We ran LDA on Zr3S2Se3Te [P3m1] and found that its volume is 23.5 Å³ per atom.
When monoclinic NaAuBaTeSe [P2] (-1.6% uniaxial strain along [010]) is calculated with r2SCAN, the static dielectric constant is 11.1.
We ran AM05 on LaPdGe2Si [I4mm] and found that its formation energy is -0.74 eV per atom.
We ran SG4 on Cd2Zn2S3Te [R3m] (-3% biaxial strain in the (0001) plane) (remark: without LO-TO splitting) and found that its highest zone-center phonon is 336 cm⁻¹.
When tetragonal CaCuPtSi2 [I-4m2] (-1.2% biaxial strain in the (001) plane) is calculated with PBEsol, the lowest optical phonon at the zone centre (negative if imaginary) is 107.6 cm⁻¹.
We ran PET-OMat-S+D3(BJ) (machine-learned potential) on rhombohedral K3Ag3Sb2 [R-3m] and found that its volume is 29.7 Å³ per atom.
When monoclinic AlB3P4 [Cm] (+0.8% biaxial strain in the (010) plane) is calculated with AM05, the volume is 13.9 Å³ per atom.
When tetragonal KNaZn2P2 [P4mm] is calculated with HSE06 (remark: without LO-TO splitting), the highest zone-center phonon is 294 cm⁻¹.
When Sc3Sb2Se [Immm] is calculated with HSE06, the lowest optical phonon at the zone centre (negative if imaginary) is 66.49 cm⁻¹.
We ran rigid-ion Morse (force field) on orthorhombic zirconium germanate (ZrGeO4) [Cmmm] (+1.5% biaxial strain in the (001) plane) and found that its volume is 11.3 Å³ per atom. As measured, unstrained ZrGeO4 (I41/a) has a volume of 10.41 Å³/atom (diffraction).
We ran WC on bcc lithium (-1.2% uniaxial strain along [001]) and found that its density of states within about 0.2 eV of the Fermi level is 0.484 states/eV per atom, its mean Fermi velocity is 8.432 10⁵ m/s, its Drude plasma energy (mean over directions) is 6.645 eV, its Drude plasma energy (in the basal plane) is 6.638 eV, its Drude plasma energy (along c) is 6.659 eV and its resistivity times mean free path, ρλ (mean over directions) is 9.665 10⁻¹⁶ Ω m². As measured, unstrained Li (Im-3m) has a plasma energy of 6.4 eV (Drude fit to optical data) and a plasma energy of 6.4 eV (by fitting optical data).
We ran SevenNet-l3i5 (machine-learned potential) on tetragonal Fe2RuZn3 [P4/mmm] (remark: doubtful: it relaxed to a cell whose proportions differ from the given one's by over 8%) and found that its volume is 13.2 Å³ per atom.